How well do first-principles methods describe K3TaF8 (P63mc)?

Volume. Calculations give 15.99 Å³/atom with HSE06, 15.23 Å³/atom with r²SCAN and 14.75 Å³/atom with r²SCAN+rVV10. Measurements give 15.53 Å³/atom (298 K, diffraction).